DFT results

| Formula | Symmetry | Case | Theory | Remark | Result | measured |
|---|---|---|---|---|---|---|
| hafnium vanadium oxide HfVO$_{4}$ | - | (001)-oriented slab, about 10 Å thick ({110} on the underlying tetragonal axes), with S for the outermost O | DFT (PBEsol) | doubtful | work function Φ 6.49 eV | - |
| TiMo2Al8 | Cm | neutral Al vacancy (site 8 of 8), 33-atom cell, from the pure elements | DFT (PBEsol) | - | E$_{form}$ 2.10 eV | - |
| Sc4AsTe4 | C2/m | - | PET-OMat-S (machine-learned potential) | - | bulk elastic modulus 48 GPa | - |
| titanium vanadium antimonide Ti$_{10}$VSb$_{5}$ | C2 | neutral Sb-site vacancy ($\mathrm{v_{Sb}}$) (next to 8 Ti and 2 V), 32-atom cell, from the pure elements | DFT (LDA) | doubtful: it includes the strain energy of another functional's geometry | E$_{form}$ 4.57 eV | - |
| CuSn2GaO4 | C2/m | (100) surface, 11.3 Å film | HISS | doubtful: it includes the strain energy of another functional's geometry | E$_{surf}$ 0.19 J/m2 | - |
| (010) Ca$_{2}$CoTeO$_{6}$ surface | P2$_{1}$/c | 11.2 Å film | DFT (PBEsol) | - | electron affinity (EA) 4.97 eV | - |
| RbPt2S3 | R-3m | - | DFT (r2SCAN) | - | E$_{form}$ -0.83 eV/atom | - |
| K2PbSn2Se4 | C2/m | - | DFT (PBEsol) | - | softest optical mode frequency at q = 0 (negative if unstable) 37.83 cm-1 | - |
| Ba2Mg2AsPO | Cmcm | - | rSCAN | - | calculated energy band gap 0.68 eV | - |
| ordered ZnTe$_{0.2}$S$_{0.4}$Se$_{0.4}$ | P1 | - | WC | - | reciprocal of the direction-averaged inverse hole effective mass 0.281 m₀ | - |
| Fe-Zn compound Fe$_{4}$Zn$_{3}$ | - | (001)-oriented slab, about 10 Å thick ({100} on the underlying cubic axes) | DFT (PBEsol) | - | a-axis length 2.892 angstrom; mean nearest-neighbour (NN) spacing 2.430 angstrom; vertical height h between the lowest and highest atoms 8.206 angstrom | - |
| Ti2Ni12AlGa | I4/mmm | - | WC | - | D(E) averaged from about 0.4 eV below to about 0.4 eV above E$_{F}$ 0.806 states/eV per atom | - |
| hafnium iridium silicide Hf$_{2}$IrSi$_{2}$ | C2/m | Bi at the Si position (BiSi), 1 in 12 | optB88-vdW | - | D(E) averaged from about 0.4 eV below to about 0.4 eV above E$_{F}$ 0.369 states/eV per atom | - |
| MoSSe | Pnnm | - | LC-ωPBE | - | calculated max. energy gap near E$_{F}$ 4.866 eV; calculated occupied-unoccupied gap 4.866 eV | MoSSe (P3m1): band gap = 1.96 eV (film, 1 layer, 13 K, scanning tunnelling spectroscopy) |
| CaAgGa4 | C2/m | (110) surface, 5.1 Å film | TM | doubtful | D(E) averaged from about 0.2 eV below to about 0.2 eV above E$_{F}$ 0.403 states/eV per atom | - |
| Ta-Zn compound Ta$_{5}$Zn | P2/m | - | DFT (r2SCAN) | - | D(E) averaged from about 0.4 eV below to about 0.4 eV above E$_{F}$ 0.959 states/eV per atom | - |